Computed values

Cu<sub>4</sub>Pt<sub>5</sub>Mo (space group #123) (-1% biaxial strain in the (001) plane) was studied in r2SCAN meta-GGA, where its lattice constant a equals 2.737 Å, its lattice constant c equals 18.37 Å, its density equals 15.99 g/cm³, its mean distance to the nearest neighbour equals 2.655 Å, its shortest distance from Mo to its first shell of neighbours equals 2.737 Å and its longest distance from Mo to its first shell of neighbours equals 2.739 Å.

Within HSE06 hybrid DFT, HfCa<sub>3</sub>Sr<sub>3</sub>O<sub>8</sub> (space group #12) (-2% uniaxial strain along [001]) is found to have a lattice constant a of 9.772 Å, a lattice constant b of 9.901 Å, a lattice constant c of 6.766 Å, a density of 4.833 g/cm³, a mean distance to the nearest neighbour of 2.284 Å and a shortest distance from Hf to its first shell of neighbours of 2.083 Å.

Within DFT (PBEsol), OsMnBaO<sub>6</sub> (space group #149) is found to have a lattice constant a of 5.137 Å, a lattice constant c of 5.568 Å, a density of 6.244 g/cm³ and a mean distance to the nearest neighbour of 1.974 Å.

SnGaPu (space group #191) was studied in DFT (PBEsol), where its lattice constant a equals 4.878 Å, its lattice constant c equals 6.427 Å, its density equals 10.85 g/cm³ and its mean distance to the nearest neighbour equals 2.901 Å.

Within HSE06 hybrid DFT, ZnSnPb<sub>2</sub>S<sub>4</sub> (space group #6) (at 4 GPa) is found to have a lattice constant a of 6.922 Å, a lattice constant b of 3.687 Å, a lattice constant c of 8.203 Å, a density of 6.051 g/cm³, a mean distance to the nearest neighbour of 2.476 Å and a shortest distance from Pb to its first shell of neighbours of 2.656 Å.

Sr6LiMgIn4 (space group C2/m) was studied in r2SCAN meta-GGA, where its lattice constant a equals 11.61 Å, its lattice constant b equals 8.097 Å, its lattice constant c equals 9.239 Å, its density equals 4.094 g/cm³, its mean distance to the nearest neighbour equals 3.500 Å and its β of the conventional cell equals 108.4 °.

Within r2SCAN meta-GGA, SnPb<sub>4</sub>S<sub>3</sub>Se<sub>2</sub> (space group #139) is found to have a lattice constant a of 4.269 Å, a lattice constant c of 30.14 Å, a density of 7.267 g/cm³ and a mean distance to the nearest neighbour of 2.961 Å.

BiBa<sub>2</sub>Li<sub>2</sub>Sb (space group #74) (-1% biaxial strain in the (001) plane) was studied in HSE06 hybrid DFT, where its lattice constant a equals 6.981 Å, its lattice constant b equals 6.979 Å, its lattice constant c equals 15.43 Å, its density equals 5.471 g/cm³, its mean distance to the nearest neighbour equals 3.111 Å and its shortest distance from Bi to its first shell of neighbours equals 2.978 Å.

Within r2SCAN meta-GGA, GaInTi<sub>4</sub> (space group #12) is found to have a lattice constant a of 9.992 Å, a lattice constant b of 3.072 Å, a lattice constant c of 7.240 Å, a density of 6.023 g/cm³, a mean distance to the nearest neighbour of 2.795 Å and a β of the conventional cell of 111.1 °.

Cr2HfVN4 (space group R3m) was studied in DFT (PBEsol), where its lattice constant a equals 3.009 Å, its lattice constant c equals 28.25 Å, its density equals 8.762 g/cm³ and its mean distance to the nearest neighbour equals 2.072 Å.

CuSnSb2 (space group I-42d) (+0.75% biaxial strain in the (001) plane) was studied in r2SCAN meta-GGA, where its lattice constant a equals 6.240 Å, its lattice constant c equals 12.19 Å, its density equals 5.960 g/cm³, its mean distance to the nearest neighbour equals 2.610 Å, its shortest distance from Sb to its first shell of neighbours equals 2.530 Å and its longest distance from Sb to its first shell of neighbours equals 2.530 Å.

Within r2SCAN meta-GGA, GeSi<sub>12</sub>C (space group #160) is found to have a lattice constant a of 3.764 Å, a lattice constant c of 64.74 Å, a density of 2.644 g/cm³, a mean distance to the nearest neighbour of 2.261 Å, a shortest distance from Si to its first shell of neighbours of 1.911 Å and a longest distance from Si to its first shell of neighbours of 2.394 Å.

Within r2SCAN meta-GGA, Y2NiGe3 (space group P6/mmm) (-3% biaxial strain in the (11-20) plane) is found to have a lattice constant a of 8.007 Å, a lattice constant c of 3.958 Å, a density of 6.713 g/cm³, a mean distance to the nearest neighbour of 2.501 Å, a shortest distance from Y to its first shell of neighbours of 2.980 Å and a longest distance from Y to its first shell of neighbours of 3.155 Å.

eta-Sn<sub>4</sub>Au (space group #68) (+2% biaxial strain in the (001) plane) was studied in r2SCAN meta-GGA, where its lattice constant a equals 6.623 Å, its lattice constant b equals 12.28 Å, its lattice constant c equals 6.411 Å, its density equals 8.560 g/cm³, its mean distance to the nearest neighbour equals 2.910 Å and its shortest distance from Sn to its first shell of neighbours equals 2.910 Å. Experimentally, Sn4Au (Ccce) has a = 6.547, b = 11.757, c = 6.496 Å (X-ray diffraction, on the paper's own axes). Experimentally, unstrained Sn4Au (η, PtSn4 type, Aea2) has a density of 9.2 g/cm³.

Mg2C3 (space group Pnnm) (-2% biaxial strain in the (001) plane) was studied in HSE06 hybrid DFT, where its lattice constant a equals 5.160 Å, its lattice constant b equals 6.267 Å, its lattice constant c equals 3.784 Å, its density equals 2.297 g/cm³, its mean distance to the nearest neighbour equals 1.655 Å and its shortest distance from Mg to its first shell of neighbours equals 2.165 Å. Measurements on Mg2C3 (Pnnm) find a = 5.279 Å (powder X-ray diffraction, on the paper's own axes). Measurements on unstrained Mg2C3 (Pnnm) find a density of 2.21 g/cm³ (X-ray density).

Within HSE06+D3, Sb<sub>4</sub>As<sub>2</sub>TeS<sub>3</sub> (space group #8) (+0.8% uniaxial strain along [010]) is found to have a lattice constant a of 10.99 Å, a lattice constant b of 4.029 Å, a lattice constant c of 12.69 Å, a density of 5.548 g/cm³, a mean distance to the nearest neighbour of 2.501 Å and a shortest distance from Sb to its first shell of neighbours of 2.415 Å.

Within r2SCAN meta-GGA, Y<sub>6</sub>C<sub>2</sub>N (space group #12) (+1.5% biaxial strain in the (010) plane) is found to have a lattice constant a of 16.11 Å, a lattice constant b of 3.565 Å, a lattice constant c of 7.419 Å, a density of 4.612 g/cm³, a mean distance to the nearest neighbour of 2.465 Å and a shortest distance from Y to its first shell of neighbours of 2.453 Å.

Ni<sub>7</sub>PtCoFe<sub>3</sub> (space group #47) (+1% biaxial strain in the (001) plane) was studied in DFT (PBEsol), where its lattice constant a equals 3.564 Å, its lattice constant b equals 3.608 Å, its lattice constant c equals 10.41 Å, its density equals 10.32 g/cm³, its mean distance to the nearest neighbour equals 2.469 Å and its shortest distance from Fe to its first shell of neighbours equals 2.453 Å.

CaCu5-type Ni<sub>5</sub>La (space group #191) was studied in DFT (PBEsol), where its lattice constant a equals 4.914 Å, its lattice constant c equals 3.918 Å, its density equals 8.761 g/cm³, its mean distance to the nearest neighbour equals 2.489 Å, its shortest distance from Ni to its first shell of neighbours equals 2.419 Å and its longest distance from Ni to its first shell of neighbours equals 2.457 Å. Experiment gives it a = 5.017, c = 3.987 Å (quoted from Buschow and van Mal) and a density of 8.3 g/cm³ (CaCu5 type, X-ray density from lattice constants).

NiCuRb<sub>2</sub>Cl<sub>6</sub> (space group #164) was studied in r2SCAN meta-GGA, where its lattice constant a equals 6.960 Å, its lattice constant c equals 5.903 Å, its density equals 3.392 g/cm³, its mean distance to the nearest neighbour equals 2.622 Å, its shortest distance from Cl to its first shell of neighbours equals 2.404 Å and its longest distance from Cl to its first shell of neighbours equals 2.426 Å.

Ni3PdPt4Pb4 (space group I4mm) (-1.5% biaxial strain in the (100) plane) was studied in r2SCAN meta-GGA, where its lattice constant a equals 5.677 Å, its lattice constant c equals 13.14 Å, its density equals 14.85 g/cm³, its mean distance to the nearest neighbour equals 2.639 Å, its shortest distance from Pb to its first shell of neighbours equals 2.659 Å and its longest distance from Pb to its first shell of neighbours equals 3.028 Å.

Ta2VSnSe8 (space group P3m1) (-3% uniaxial strain along [11-20]) was studied in r²SCAN+rVV10, where its lattice constant a equals 3.575 Å, its lattice constant c equals 25.24 Å, its density equals 7.060 g/cm³, its mean distance to the nearest neighbour equals 2.585 Å, its shortest distance from Sn to its first shell of neighbours equals 2.633 Å and its longest distance from Sn to its first shell of neighbours equals 2.654 Å.

Within DFT (PBEsol), Fe3Pt12Al (space group P4/mmm) is found to have a lattice constant a of 3.869 Å, a lattice constant c of 15.37 Å, a density of 18.29 g/cm³, a mean distance to the nearest neighbour of 2.718 Å, a shortest distance from Fe to its first shell of neighbours of 2.711 Å and a longest distance from Fe to its first shell of neighbours of 2.736 Å.

Within r2SCAN meta-GGA, AuIr<sub>5</sub> (space group #65) (-1% biaxial strain in the (100) plane) is found to have a lattice constant a of 3.923 Å, a lattice constant b of 11.66 Å, a lattice constant c of 3.841 Å, a density of 21.88 g/cm³, a mean distance to the nearest neighbour of 2.678 Å and a shortest distance from Au to its first shell of neighbours of 2.745 Å.